Simulation summary

| compound | space group | case | lab value | theory | result |
|---|---|---|---|---|---|
| Tl$_{2}$PbS$_{2}$ (thallium lead sulfide) | R-3m, rhombohedral | - | - | DFT-r2SCAN | ΔH$_{f}$ -0.53 eV atom⁻¹ |
| RhTeCl | Pmmn, orthorhombic | - | RhTeCl (Cm): band gap = 0.7 eV (295 K, transmission EELS onset) | DFT-HSE06 | calculated band gap 0.00 eV |
| Li$_{2}$ZnMo$_{2}$N$_{4}$ (lithium zinc molybdenum nitride) | R-3m, rhombohedral | temperature: 300 | - | DFT-r2SCAN | phonon thermal conductivity along the c axis at 300 K from r2SCAN Boltzmann transport calculations 3.06 W/(m K) |
| TlBiO2 | Pmm2 | - | - | DFT-HSE06 | magnetic moment 0.00 μB per atom |
| LaIr2Ge2 | I4/mmm | - | - | phonons alone in r2SCAN, at 300 K | electron mean free path λ at 300 K (r2SCAN) 10.9 nm |
| Cs$_{4}$(N$_{3}$)$_{3}$I | Im-3, cubic | - | - | DFT-PBEsol | ΔH$_{f}$ -0.40 eV atom⁻¹ |
| AuBI$_{4}$ | P-42c, tetragonal | - | - | DFT-HSE06 | calculated lowest direct bandgap 2.86 eV |
| ZrPdSb | P63mc | - | ZrPdSb (Pnma): volume = 19.17 Å³/atom (diffraction) | DFT-r2SCAN | cell volume per atom 20.1 A^3/atom |
| CaPtCd intermetallic | P-62m, hexagonal | - | - | phonons alone in r2SCAN, at 300 K | electron mean free path λ at 300 K (r2SCAN) 17.9 nm |
| NaCo(CO3)2 | R-3 | - | - | DFT-PBEsol | magnetic moment 0.00 μB per atom |
| Li$_{5}$CuI$_{6}$ (lithium copper iodide) | P31m, trigonal | - | - | DFT-HSE06 | calculated band gap 4.54 eV |
| RbBe$_{2}$F$_{5}$ (rubidium beryllium fluoride) | C2, monoclinic | - | - | DFT-r2SCAN | D$_{calc}$ 2.77 g/cm^3 |